Calculated properties

HfN, (11-20) film, about 8 Å thick, with Mo for the outermost Hf | HSE12 | mean density of states in a window of roughly ±0.2 eV centred on EF: 0.294 states/eV per atom
Ni3InSnSe2 (R-3m), Te_Se center, 1 in 8 | LDA | mean density of states in a window of roughly ±0.4 eV centred on EF: 0.552 states/eV per atom
ilmenite-type LiNbO3 (R-3), Fe substituting for Li, 1 in 8 | DD-RSH-CAM (remark: doubtful: the run may have ended in a false, metastable or unconverged electronic or spin state) | calculated maximum bandgap in the neighbourhood of the Fermi energy: 3.281 eV | calculated electronic gap between occupied and empty levels: 0.000 eV [lab value: undoped LiNbO3 (R3c): band gap = 3.95 eV (optical absorption)]
Bi2Ge2O7 (C2/m) | revTPSS (remark: doubtful: it includes the strain energy of another functional's geometry) | ΔEf: -1.4 eV/atom